DFT results

crystal  symmetry  system  theory  remark  result  observed
NaLiC2  C2  -  PW91  doubtful: it includes the strain energy of another functional's geometry  formation energy 0.12 eV per atom  -
SmMn2Si2  I4/mmm  -  PBEsol  -  volume 15.7 Å³ per atom  -
ordered Mg0.25Zn0.75S  P3m1  +1.5% biaxial strain in the (0001) plane, other dimensions held  r2SCAN+D3(BJ)  -  energy relative to the unstrained cell 4.842 meV/atom; mean in-plane stress, positive in tension 2.504 GPa  -
Zn4Se3Te  Cm  +3% uniaxial strain along [010]  Stillinger-Weber (force field)  -  volume 24.6 Å³ per atom  -
PbZrO3 (lead zirconate)  P4mm  -  PBEsol  -  formation energy -2.52 eV per atom  -
KLiO  I4/mmm  -  LDA  -  mean electron effective mass 0.48 electron masses  -
PdAu2In2Sb (palladium gold indium antimonide)  P-4m2  -  LDA+SOC  -  density of states within about 0.2 eV of the Fermi level 0.379 states/eV per atom  -
Cd5MnS5Se  P3m1  at 0.5 GPa  r²SCAN  -  lattice constant a 4.151 Å; lattice constant c 20.25 Å; density 4.704 g/cm³; mean distance to the nearest neighbour 2.528 Å; mean distance from the Mn site to its 4 nearest neighbours 2.495 Å  -
wurtzite silicon carbide  -  -  PET-MAD-S 1.6 (machine-learned potential)  -  energy relative to the R3m structure 10.83 meV/atom  -
SnSi2 (tin silicide)  P3m1  -  PBEsol  -  bulk modulus 69 GPa  -
Ta2VSi6 (tantalum vanadium silicide)  C222  -3% biaxial strain in the (001) plane  PBE  -  lattice constant a 4.575 Å; lattice constant b 8.027 Å; lattice constant c 6.613 Å; density 7.950 g/cm³; mean distance to the nearest neighbour 2.537 Å; shortest distance from Si to its first shell of neighbours 2.517 Å  -
Sr2GaTaO6  I4/m  +1% biaxial strain in the (001) plane, other dimensions held  PBE  -  mean electron effective mass 1.41 electron masses  -
SrBaZr2O6 (strontium barium zirconium oxide)  Fm-3m  -  MACE-MPA-0 (machine-learned potential)  -  longitudinal speed of sound in a polycrystal 6.968 km/s; transverse speed of sound in a polycrystal 3.958 km/s; elastic Debye temperature 530.0 K  -
cubic antiperovskite Sr3NBi  -  -  LDA  -  calculated band gap 0.20 eV  optical gap = 0.89 eV (at an unstated temperature, by diffuse reflectance, on a powder)
MgZnSn2O6  R3  -  SevenNet-0 (machine-learned potential)  -  elastic constant C44 38.55 GPa  -
RuW2NbO8  Cmmm  +4.5% uniaxial strain along [001]  PET-OMAD-S (machine-learned potential)  -  volume 11.2 Å³ per atom  -